Simulation summary

Formula  Space group  System  Method  Result  observed
Ca$_2$RhPdSn$_4$  Amm2  -  GGA-PBEsol  lattice constant a 7.460 Å; lattice constant b 4.365 Å; lattice constant c 10.89 Å  -
A15 Mo$_3$Al  -  point defect Fe$_{\mathrm{Mo}}$, 16.7% Fe-doped  r²SCAN  lattice constant a 4.878 Å; mean distance from the doped site to its 14 nearest neighbours 2.832 Å; change in volume per atom -4.033 %  -
Cu$_3$AsS$_4$  P-43m  point defect F$_{\mathrm{S}}$, sublattice concentration 1/16  r²SCAN  lattice constant a 5.239 Å; mean distance from the doped site to its 4 nearest neighbours 2.334 Å; change in volume per atom -1.262 %  -
GeSiC  P1  -  r²SCAN  lattice constant a 3.368 Å; lattice constant b 6.097 Å; lattice constant c 8.992 Å  -
barium cobalt tantalum oxide (Ba2CoTaO6)  No. 225  -  GGA-PBEsol  lattice constant a 7.893 Å  -
Al$_2$Se$_3$ (aluminium selenide)  I4$_1$md  point defect Zn$_{\mathrm{Al}}$, sublattice concentration 1/16  r²SCAN  lattice constant a 7.071 Å; lattice constant c 11.14 Å; mean distance from the doped site to its 4 nearest neighbours 2.475 Å; change in volume per atom -0.004 %  -
Nb$_6$InS$_8$  P3  -  r²SCAN  lattice constant a 9.711 Å; lattice constant c 3.368 Å  -
Pb2Sn2S3Se  R-3m  -  r²SCAN  lattice constant a 4.204 Å; lattice constant c 41.21 Å; density 6.532 g/cm³; mean distance to the nearest neighbour 2.954 Å; shortest distance between two atoms 2.920 Å  -
TiCu$_2$  Fd-3m  point defect Sc$_{\mathrm{Ti}}$, sublattice concentration 1/8  r²SCAN  lattice constant a 6.899 Å; mean distance from the doped site to its 16 nearest neighbours 2.924 Å; change in volume per atom 1.405 %  -
CdHg$_2$Te$_3$  I-4m2  -  r²SCAN  lattice constant a 4.658 Å; lattice constant c 19.60 Å; density 6.999 g/cm³; mean distance to the nearest neighbour 2.842 Å; shortest distance between two atoms 2.840 Å  -
Pd$_2$Au$_3$In$_3$  P31m  point defect Ni$_{\mathrm{Au}}$, sublattice concentration 1/9  r²SCAN  lattice constant a 7.180 Å; lattice constant c 3.255 Å; mean distance from the doped site to its 12 nearest neighbours 2.940 Å; change in volume per atom -1.701 %  -
FeCo$_2$Al$_4$  I4/mmm  -  GGA-PBEsol  lattice constant a 5.619 Å; lattice constant c 5.636 Å  -
Ba$_2$SnBi$_2$  Cc  -  r²SCAN  lattice constant a 4.730 Å; lattice constant b 22.73 Å; lattice constant c 7.565 Å  -
IrPt$_2$CuAl$_8$  C222  -  r²SCAN  lattice constant a 5.248 Å; lattice constant b 8.389 Å; lattice constant c 8.542 Å  -
CaPtGa$_5$  P4/mmm  -  r²SCAN  lattice constant a 4.374 Å; lattice constant c 6.796 Å  -
Zr$_3$O  R-3c  -  r²SCAN  lattice constant a 5.657 Å; lattice constant c 15.58 Å; density 6.684 g/cm³; mean distance to the nearest neighbour 2.270 Å; shortest distance between two atoms 2.270 Å  a = 5.63, c = 15.592 Å (diffraction)